Calculated properties

Al₂Tl₂SSe₃ (P3m1); HSE; calculated lowest direct band-gap energy E_dir 1.882 eV
Hf₂RuNi (P4/mmm); DFT-LDA; mean atomic volume 15.6 A^3/atom
MgCd₂ZnSe₄ (P4̄2m); GGA-PBEsol; E_f -0.74 eV atom⁻¹
Sr₆SnPbNF (F4̄3m); r²SCAN (remark: without LO-TO splitting); ω_max(Γ) 379 cm^-1
2H-tungsten(IV) selenide, +3% uniaxial deformation along [112̄0]; PET-OMAD-S+D3(BJ) (machine-learned potential); mean atomic volume 19.1 A^3/atom; vs lab value: unstrained WSe2 (P63/mmc): volume = 20.26 Å³/atom (diffraction)
zinc-blende BeS (F-43m), +3% biaxial strain in the (001) plane, other dimensions held; GGA-PBEsol (remark: without LO-TO splitting); ω_max(Γ) 532 cm^-1
LaLuV2O8 (I-4m2); HSE; calculated band gap 4.62 eV
LaCeNi₂O₆ (R32); GGA-PBEsol; crystallographic density D_x 7.533 g/cm³; mean nearest-neighbour (NN) spacing 2.010 Å; a-axis length 5.424 Å; c-axis length 12.78 Å; average nearest-neighbor distance around La (CN = 9) 2.583 Å; average nearest-neighbor distance around Ce (CN = 9) 2.531 Å
HfSnPtSe₆ (Cm); DD-RSH-CAM; calculated band gap 1.32 eV
chromium disilicide (CrSi₂) (Fddd), biaxial ε_∥ = +1%, (001) plane; r²SCAN (remark: without LO-TO splitting); ω_max(Γ) 510 cm^-1; vs lab value: CrSi2 (P6222): highest zone-centre phonon = 456 cm⁻¹ (the highest Raman-active mode, at 295 K, by Raman spectroscopy, on a single crystal)
Hf₃TiRh₂ (P4mm); r²SCAN; a-axis length 3.203 Å; c-axis length 10.39 Å; crystallographic density D_x 12.29 g/cm³; mean nearest-neighbour (NN) spacing 2.778 Å; average nearest-neighbor distance around Ti (CN = 14) 3.003 Å
iron monoaluminide (FeAl) (Imma), at 4 GPa; r²SCAN (remark: doubtful: the cells may differ in a second way, such as a distortion that only some of them made, so their differences needn't come from the stated change); mean atomic volume 12.5 A^3/atom; vs lab value: FeAl (Pm-3m) at ambient pressure: volume = 12.32 Å³/atom (diffraction)
GeSnS2Se2 (Cm), on the lattice of ZrSnS2Se2; r2SCAN+D3(BJ); calculated band gap 0.72 eV
NbIrCo₂ (P4/mmm), biaxial ε_∥ = -0.8%, (110) plane; GGA-PBEsol; DOS near E_F (about ±0.2 eV) 0.811 states/eV per atom; average Fermi velocity 3.248 10⁵ m/s; direction-averaged ω_p 4.790 eV; direction-averaged ρλ 9.328 10⁻¹⁶ Ω m²; strain energy per atom 3.025 meV per atom; average in-plane stress (σ_xx + σ_yy)/2 (tensile > 0) -4.752 GPa
Ag₂CuSbS₄ (I4̄2m); WC; C33 90.40 GPa; C44 21.99 GPa; ν (Hill average) 0.389; polycrystalline longitudinal sound velocity 4.209 km s⁻¹; aggregate shear-wave velocity V_S 1.794 km s⁻¹; elastic-constant Debye temperature T_D 214.9 K
Sc2SbBi (P63/mmc), at 1.5 GPa; GGA-PBEsol; mean atomic volume 25.0 A^3/atom
zincblende mercuric telluride, at 8 GPa; PET-OMat-S (machine-learned potential); mean atomic volume 31.6 A^3/atom; vs lab value: HgTe (F-43m) at ambient pressure: volume = 33.70 Å³/atom (diffraction)
elemental nitrogen (N) (P4₂/mnm), at 2 GPa; rVV10 (remark: without LO-TO splitting); ω_max(Γ) 2322 cm^-1; vs lab value: N2 (Pa-3) at ambient pressure: highest zone-centre phonon = 2328 cm⁻¹ (Raman)
CsGaAsH (P3m1); evGW0@r2SCAN; calculated lowest direct band-gap energy E_dir 1.995 eV
nickel disilicide (NiSi₂) (Fm3̄m), +1% uniaxial deformation along [110]; HSE; calculated band gap 0.00 eV
CuGaSeTe (I2₁2₁2₁); PET-MAD-S 1.6 (machine-learned potential); mean atomic volume 24.6 A^3/atom
MgRh₂NiC (P4/mmm), biaxial ε_∥ = -0.8%, (110) plane; HSE; mean atomic volume 12.0 A^3/atom
AgRhS₂ (P3̄m1); PET-OMAD-S (machine-learned potential); E_f -0.31 eV atom⁻¹
Tl₂ZrCl₄Br₂ (C2/m); rSCAN; electron effective mass m* 1.85 m0